First-principles data

formula, space group, case, theory, volume [Å³/atom], observed
HgCl, P21/c, -, r²SCAN+rVV10, 26.1, HgCl (I4/mmm): volume = 27.35 Å³/atom (diffraction)
orthorhombic MnSiB, Cmcm, no spin, r²SCAN, 9.2, -
hexagonal Au2RbCs, P63/mmc, -, PBE, 47.2, -
Cs2TlLuI6, Fm-3m, -, HSEsol, 48.5, -
scheelite YbAsO4, -, -, r²SCAN, 11.3, "YbAsO4 (I41/amd): volume = 12.64 Å³/atom (293 K, diffraction)"
CsAuBiAs, Cmc21, -, r²SCAN+rVV10, 35.0, -
monoclinic LiK3GeO4, C2, -, PBE, 17.5, -
BaPt, Pnma, -, r²SCAN, 29.5, "BaPt (P63/mmc): volume = 30.01 Å³/atom (293 K, diffraction)"
cubic MnCa2LiH6, Fm-3m, -, PBE, 9.1, -
tetragonal NpTe2, P4/nmm, -, r²SCAN+rVV10, 30.0, -
orthorhombic CdO2H2, Cmc21, -, r²SCAN+rVV10, 9.5, CdO2H2 (Cm): volume = 9.85 Å³/atom (diffraction)
cubic CrW, Pm-3m, -, PBE, 13.9, -
monoclinic V2TiO7, P21/m, -, r²SCAN+U, 11.7, -
trigonal Co2MgO3, P-3m1, -, r²SCAN+U, 9.6, -
monoclinic Na4Cu3MnO12, Cm, -, r²SCAN, 14.8, -
triclinic Se8IBr, P1, -, rev-vdW-DF2, 27.4, -
Ni7Al2O10, P-3m1, -, r²SCAN+U, 9.6, -
triclinic V2Nb2O7F5, P1, -, PBE+U, 14.8, -
hexagonal W2LuB6, P6/mmm, -, r²SCAN, 9.2, -
hexagonal Mo2BP, P63/mmc, -, r²SCAN, 12.9, -
rhombohedral Bi3Sn4Pd2, R-3m, -, r²SCAN, 26.8, -
tetragonal MnScH4, P4/mmm, -, r²SCAN, 8.2, -
triclinic Ta2MgLi2O7, P-1, -, r²SCAN, 11.7, -
monoclinic MnCa3O4, C2/m, -, r²SCAN+U, 13.0, -
orthorhombic Ga2Be2O5, C2221, -, r²SCAN, 8.7, -
cubic Cr5LiS8, F-43m, -, r²SCAN, 18.0, -
rhombohedral Al4NiCeGe2, R-3m, -, r²SCAN, 19.2, -
rhombohedral LaKS2, R-3m, -, r²SCAN+rVV10, 28.7, "volume = 28.79 Å³/atom (300 K, diffraction)"
K2CN2, C2/m, -, PBEsol, 17.6, -
monoclinic Fe5Co4Ge3O16, Cm, -, r²SCAN+U, 10.6, -
orthorhombic CrMnZnO4, C2221, -, r²SCAN, 10.5, -
Cu2PdF6, P21, -, r²SCAN, 12.2, -